According to r²SCAN, AgCuP2S6 (space group C2/c) has a volume of 21.1 Å³/atom. At the r²SCAN level, monoclinic Mg2Ni9P3 (space group No. 15) shows a volume of 11.4 Å³/atom. At the r²SCAN level, K2SrF6 (space group P-1) shows a volume of 16.3 Å³/atom. According to r²SCAN, orthorhombic Fe5Co3 (space group No. 71) has a volume of 11.5 Å³/atom. At the r²SCAN level, triclinic RbInAs2O7 (space group No. 2) shows a volume of 15.8 Å³/atom. As measured, PaCl4 (I41/amd) has a volume of 26.25 Å³/atom (diffraction). At the r²SCAN+rVV10 level, tetragonal PaCl4 (space group No. 88) shows a volume of 25.6 Å³/atom. At the r²SCAN level, orthorhombic TmPS (space group No. 62) shows a volume of 19.1 Å³/atom. According to r²SCAN, FeNi12Ga3 (space group P4/mmm) has a volume of 11.0 Å³/atom. According to r²SCAN+rVV10, monoclinic Pb2U3S8 (space group No. 12) has a volume of 28.5 Å³/atom. According to r²SCAN, rhombohedral Sc3Zn8Al (space group No. 160) has a volume of 16.2 Å³/atom. At the r²SCAN level, rhombohedral Be2(BO3)I (space group No. 167) shows a volume of 14.6 Å³/atom. According to r²SCAN, GdC2 (space group I4/mmm) has a volume of 14.5 Å³/atom. According to r²SCAN, monoclinic V5Se8 (space group No. 12) has a volume of 20.3 Å³/atom. When C10H6O4N4 (Fmmm) is measured, the volume is 9.86 Å³/atom (293 K, diffraction). At the r²SCAN+rVV10 level, C10H6O4N4 (space group Fmmm) shows a volume of 9.3 Å³/atom. According to r²SCAN+U, Mg2Mn3O8 (space group Pmn21) has a volume of 10.2 Å³/atom. According to r²SCAN+rVV10, tetragonal Rb2BaPa2S7 (space group No. 139) has a volume of 30.7 Å³/atom.